Crystal; Space group; System; Theory; Remark; Result; measured
tetragonal LaMnGe; P4/nmm; -; DFT (r2SCAN); doubtful: it relaxed to a cell whose proportions differ from the given one's by over 8%; total magnetic moment per atom 1.28 μB/atom; -
tetragonal MnCu4ZnInGa; P4/mmm; -; DFT (PBEsol); -; V/N 13.4 Å³/atom; -
ZrTiCo2; Fm-3m; -; WC; -; total magnetic moment per atom 0.40 μB/atom; -
trigonal SiSe2 (silicon diselenide); P-3m1; -; rVV10; -; V/N 22.3 Å³/atom; SiSe2 (Ibam): volume 28.28 Å³/atom (diffraction)
TaFeB; Cmcm; at 8 GPa; HSE12s; -; V/N 11.4 Å³/atom; -
Ba2Au6MgTl5; Pm; -; PET-MAD-S 1.6 (machine-learned potential); -; V/N 26.0 Å³/atom; -
KSrP; P4/nmm; -; LAK; -; "onset energy of strong light absorption (abs. coeff. 10/μm) 2.540 eV; R(589 nm) 22.26 %; real part of the complex refractive index at 589 nm 2.786; extinction coefficient κ (λ = 589 nm) 0.031; real part of the complex refractive index at 193 nm 0.840; extinction coefficient κ (λ = 193 nm) 1.300"; -
BaAg2TiSSe3; Cm; -; MACE-MPA-0 (machine-learned potential); -; formation energy from the elements -0.97 eV/atom; -
DyNiAl2; Cmcm; -; MACE-MPA-0 (machine-learned potential); -; formation energy from the elements -0.64 eV/atom; -
tetragonal Ni3Mg; I4/mmm; constrained to the Pd3Mg lattice; PBEsol+DMFT; -; "largest screened d-shell local moment in the paramagnetic phase 0.494 Bohr magnetons; largest instantaneous d-shell magnetic moment 1.012 Bohr magnetons; quasiparticle mass enhancement 3.198"; -
NiO2; P42/mnm; -; DFT (LDA); doubtful: it includes the strain energy of another functional's geometry; formation energy from the elements -0.91 eV/atom; -
tetragonal Ga3PAs2; I-4m2; -; MN15; -; theoretical band gap Eg 2.98 eV; -
hexagonal Ti3Te4; P63/m; constrained to the Sb3Te4 lattice; DFT (LDA); -; density of states N(E) averaged over approximately EF ± 0.4 eV 1.017 states/eV per atom; -
cubic Hf7AlN2; Fm-3m; constrained to the Ti7AlN2 lattice; BEEF-vdW; -; compression modulus 337 GPa; -
monoclinic Ti2SSe3; P21/m; -; hybrid DFT (HSE06); -; average electron effective mass 0.84 m_0; -
hexagonal YInCO; P63mc; -; OFR2; -; V/N 15.5 Å³/atom; -
monoclinic C9H10As2; P21; -; SCAN+rVV10; doubtful: it includes the strain energy of another functional's geometry; formation energy from the elements 0.15 eV/atom; -
rhombohedral Co2Ag2Cu3; R3m; -; DFT (r2SCAN); -; "density of states N(E) averaged over approximately EF ± 0.2 eV 0.437 states/eV per atom; electron spin polarization in an energy window around EF -37.44 %; highest spin moment of any atom 1.989 Bohr magnetons"; -
tetragonal Mn3N2 (manganese(II) nitride); I4/mmm; biaxially strained by +2% in the (001) plane; DFT (LDA); not the ground state; "density of states N(E) averaged over approximately EF ± 0.2 eV 0.854 states/eV per atom; electron spin polarization in an energy window around EF -6.36 %; highest spin moment of any atom 2.498 Bohr magnetons; E_MCA (positive: easy axis, negative: easy plane) -0.195 meV/atom; magnetocrystalline anisotropy energy per unit volume (positive values favor an easy axis) -3.284 MJ/m³; mL (most magnetic element) 0.008 Bohr magnetons"; unstrained Mn3N2 (I4/mmm): ordered moment 3.4 μB (for Mn, 11 K, neutron powder diffraction)
Si2H4O2SSe; Pc; -; HSE06+D3; -; average electron effective mass 1.20 m_0; -
orthorhombic Mg2Ga; Pnma; -; r2SCAN+rVV10; doubtful: it includes the strain energy of another functional's geometry; formation energy from the elements -0.14 eV/atom; Mg2Ga (P-62c): formation enthalpy -27.2 kJ/mol (derived from measured fusion and liquid mixing enthalpies, fusion and mixing calorimetry)
ZrSiC2; P-4m2; -; hybrid DFT (HSE06); -; formation energy from the elements 0.02 eV/atom; -
hexagonal SrP; P63/mmc; NiAs-type input structure; DFT (PBEsol); -; V/N 28.5 Å³/atom; SrP (P-62m): volume 28.14 Å³/atom (diffraction)
SnWO5; C2; -; GW (G₀W₀@HSE06); -; theoretical lowest direct bandgap 4.579 eV; -
hexagonal Zr6GaP2; P-62m; -; DFT (PBEsol); -; V/N 18.8 Å³/atom; -
tetragonal In3AlP2Sb2; P-4m2; -; mBEEF; -; formation energy from the elements -0.27 eV/atom; -
tetragonal Al4GaP5; I-4; constrained to the Al4GaAs5 lattice; vdW-DF3-opt1; doubtful; average electron effective mass 0.36 m_0; -
tetragonal Rb2O (rubidium oxide); I41/amd; -; AM05; -; formation energy from the elements -0.84 eV/atom; Rb2O (Fm-3m): formation enthalpy -330.34 kJ/mol (298 K)
VMnFeMg; P4/nmm; -; r2SCAN+rVV10; doubtful; total magnetic moment per atom 1.05 μB/atom; -
triclinic C12H8N2O4; P-1; at 4 GPa; MS0; doubtful; average electron effective mass 0.88 m_0; -
cubic Rh7Tl; Fm-3m; -; hybrid DFT (HSE06); -; V/N 14.4 Å³/atom; -
trigonal Nb3SnS5Se3; P3m1; at 2 GPa; r2SCAN+rVV10; -; density of states N(E) averaged over approximately EF ± 0.4 eV 0.475 states/eV per atom; -